Computed values

hexagonal MgB2 by rVV10 → longitudinal elastic wave velocity 10.7 km/s, transverse sound speed c_T 6.62 km/s, Debye temperature T_D 992 K; vs expt.: Debye temperature 965 K (polycrystal, calorimetric)
Rh by LAK → longitudinal elastic wave velocity 5.81 km/s, transverse sound speed c_T 3.33 km/s, Debye temperature T_D 450 K; vs expt.: longitudinal speed of sound 6190 m/s, or 6.19 km/s (fcc, 293 K), transverse speed of sound 3465 m/s (polycrystal, 293 K), Debye temperature 480 K (0 K)
rhombohedral S (R-3) by DFT (LDA) → longitudinal elastic wave velocity 3.84 km/s, transverse sound speed c_T 2.31 km/s, Debye temperature T_D 266 K; vs expt.: S (α, orthorhombic, Fddd): Debye temperature 527 K (298 K)
Heusler Pd2HfAl (No. 225) by r²SCAN+rVV10 → longitudinal elastic wave velocity 4.38 km/s, transverse sound speed c_T 1.50 km/s, Debye temperature T_D 201 K; vs expt.: Debye temperature 182 K (polycrystal, calorimetric, T³ term of the low-temperature heat capacity)
bismite (Bi2O3) by vdW-DF3-opt2 → longitudinal elastic wave velocity 3.41 km/s, transverse sound speed c_T 1.85 km/s, Debye temperature T_D 238 K; vs expt.: Debye temperature 316 K (α)
Y2Fe14B (P42/mnm) by PBE+D3 → longitudinal elastic wave velocity 5.54 km/s, transverse sound speed c_T 3.15 km/s, Debye temperature T_D 445 K; vs expt.: Debye temperature 429 K (298 K)
O3-LiVO2 by DFT (LDA) → longitudinal elastic wave velocity 7.94 km/s, transverse sound speed c_T 4.50 km/s, Debye temperature T_D 746 K
fluorite CdF2 (Fm-3m) by vdW-DF2 → longitudinal elastic wave velocity 4.66 km/s, transverse sound speed c_T 2.13 km/s, Debye temperature T_D 287 K; vs expt.: longitudinal speed of sound 4.838 km/s (fluorite, 295 K, Hill average of single-crystal constants, ultrasonic pulse), transverse speed of sound 2.274 km/s (fluorite, 295 K, Hill average of single-crystal constants, ultrasonic pulse), Debye temperature 328 K